DFT results

S$_3$Sb$_2$ [Pnma, orthorhombic] was studied in a photodiode's simulation (drift-diffusion, with HSE06's gap and AMSET on r2SCAN's bands), where its photodetector bandwidth equals 5.96 GHz, its bandwidth-efficiency product equals 5.96 GHz and its saturation photocurrent per unit area equals 4846.2 A/cm².
AlGeTe [R-3m] was studied in HSE06, where its minimum direct CB1–CB2 splitting near the CBM (HSE06, up to 5 eV) equals 0.46 eV.
Cr$_4$MnS$_8$Zn [F-43m, cubic] was studied in r2SCAN, where its net magnetic moment μ equals 0.50 μ_B/atom.
Within PBEsol, Hf$_3$N$_4$Y [Cmmm, orthorhombic] is found to have a formation energy per atom of -1.89 eV per atom.
AlMgPd [Imma, orthorhombic] was studied in r2SCAN+rVV10, from the Fermi surface, where its average plasma frequency ω$_p$ equals 5.37 eV.
Within r2SCAN, a (103)-oriented surface of Al$_2$La$_3$ [Immm, orthorhombic] is found to have a surface energy of 0.95 J m⁻².
Al$_2$CTe [I-42d, tetragonal] was studied in Boltzmann equation in r2SCAN, where its coherence fraction κ$_C$/(κ$_P$ + κ$_C$) at 300 K from r2SCAN BTE calculations equals 0.81 %, its highest-to-lowest directional ratio of lattice thermal conductivity κ$_l$ at 300 K obtained by solving the BTE with r2SCAN force constants equals 1.16, its lowest directional κ$_L$ at 300 K (r2SCAN, phonon BTE) equals 19.50 W m-1 K-1, its mean relative phonon linewidth at 300 K (r2SCAN) equals 0.5 % and its orientationally averaged κ$_{lat}$ at 300 K from r2SCAN equals 20.55 W m-1 K-1.
Within r2SCAN+rVV10, TmSeO3F [No. 14] is found to have a formation energy per atom of -2.67 eV per atom.
CoNiSi$_4$ [R-3m, rhombohedral] was studied in r2SCAN, with independent particles, where its thin-film extinction coefficient (k) at λ = 365 nm equals 2.28 and its n$_{film}$(365 nm) equals 3.28.
A (001)-oriented surface of RuZr$_3$ [I-42m, tetragonal] was studied in r2SCAN, where its surface energy equals 1.74 J m⁻².
Within r2SCAN, a (100)-oriented surface of PtTl$_2$ [I4/mcm, tetragonal] is found to have an E$_{vac}$ − E$_F$ of 3.68 eV.
Bi$_2$Mg [C2/m, monoclinic] was studied in r2SCAN+rVV10, from the Fermi surface, where its average plasma frequency ω$_p$ equals 5.69 eV.
AgInS$_4$Sn [Imma, orthorhombic] was studied in HSE06, where its electron complexity factor (HSE06) equals 0.9, its effective mass m* of electrons along the axis of smallest mass from the HSE06 hybrid functional equals 0.18 m_0, its maximum eigenvalue of the electron effective mass tensor at the HSE06 level equals 0.21 m_0, its minimum same-k energy spacing from the lowest conduction band to the next near the conduction band minimum in HSE06 equals 0.20 eV, its assured HSE06 conduction-band complexity factor equals 0.9 and its assured electron density-of-states effective mass (HSE06) equals 0.19 m_0.
O$_3$SnTl$_2$ [Pnma, orthorhombic] was studied in r2SCAN, where its formation energy per atom equals -1.22 eV per atom.
NaCuTe [P4/nmm] was studied in r2SCAN, where its volume equals 22.5 Å³ per atom. Experiment gives NaCuTe (P4/nmm) a volume of 22.73 Å³/atom (diffraction).
Within HSE06, In$_6$O$_{12}$W [R-3, rhombohedral] is found to have a calculated smallest direct gap of 3.78 eV, a calculated band-gap energy (incl. SOC) of 3.71 eV, a D$_{calc}$ of 7.58 g/cm^3 and an energy relative to competing phases of 30 meV/atom.
Within r2SCAN, Cd$_2$Hf$_4$O [C2/m, monoclinic] is found to have a net magnetic moment μ of 0.00 μ_B/atom.
MnAu4 [I4/m] was studied in r2SCAN, where its K$_0$ equals 142 GPa.
Ti2GaGe3 [Amm2] was studied in r2SCAN, where its modulus of rigidity equals 86 GPa and its Young modulus equals 209 GPa.
Within the Boltzmann equation for a metal (on r2SCAN's electron-phonon coupling, with PBEsol's spin-orbit correction), TiTaTc2 [Fm-3m] is found to have a r2SCAN electron mean free path at 300 K, including any spin-orbit correction of 9.8 nm, a ρ$_{ph}$(300 K) from r2SCAN with any SOC correction of 9.98 μΩ cm, an electrical resistivity of a square nanowire 8 nm wide at 300 K (r2SCAN, with any SOC correction) of 20.8 μΩ cm, a r2SCAN Drude scattering time τ of electrons at 300 K, including any SOC correction of 12.6 fs, a resistivity anisotropy ρ$_{max}$/ρ$_{min}$ (r2SCAN, with any spin-orbit correction) of 1.00 and a phonon-limited resistivity at 300 K along the most conductive direction (r2SCAN, with any spin-orbit correction) of 9.98 μΩ cm.
PtSe [P42/mmc] was studied in r2SCAN, where its D$_{calc}$ equals 10.51 g/cm^3, its energy relative to competing phases equals 17 meV/atom and its cohesive energy equals 4.48 eV per atom.
Within r2SCAN, HgSe$_3$Zn$_2$ [Cc, monoclinic] is found to have a K$_0$ of 60 GPa.
A (110)-oriented surface of AlGd$_3$O [Pm-3m, cubic] was studied in r2SCAN, where its surface energy equals 1.19 J m⁻².
FeGe$_3$Pr [I4mm, tetragonal] was studied in r2SCAN, with independent particles, where its thin-film extinction coefficient (k) at λ = 365 nm equals 2.98 and its n$_{film}$(365 nm) equals 2.97.
F$_6$PdRb$_2$ [P6$_3$mc, hexagonal] was studied in r2SCAN+rVV10, where its modulus of rigidity equals 15 GPa and its Young modulus equals 38 GPa.
Within HSE06, t-LaO$_4$V is found to have a volume of 15.1 Å³ per atom. Experiment gives LaO4V (P21/c) a volume of 13.90 Å³/atom (293 K, diffraction).
Within r2SCAN, BiKMg [P4/nmm, tetragonal] is found to have a lattice contribution to the thermal conductivity at 300 K, maximized over direction (Boltzmann equation, r2SCAN functional) of 3.70 W m-1 K-1.
Bi$_2$S$_5$Sn$_2$ [P-3m1, trigonal] was studied in r2SCAN+rVV10, where its D$_{calc}$ equals 5.94 g/cm^3, its energy relative to competing phases equals 58 meV/atom and its cohesive energy equals 3.47 eV per atom.
Cd$_3$Mg$_2$S$_4$Te [I-4m2, tetragonal] was studied in r2SCAN, where its volume equals 26.0 Å³ per atom.
O$_{12}$P$_2$SeZr$_2$ [Pc, monoclinic] was studied in G0W0 from r2SCAN, where its minimum vertical gap from one-shot GW before the excitonic correction equals 6.84 eV.
B$_6$Nb$_3$Ti$_2$ [Cmmm, orthorhombic] was studied in r2SCAN, where its calculated energy band gap equals 0.00 eV.
O$_7$Pb$_2$Sb$_2$ [Ima2, orthorhombic] was studied in r2SCANh (remark: without LO-TO splitting), where its maximum zone-center phonon frequency (no LO-TO splitting) equals 780 1/cm.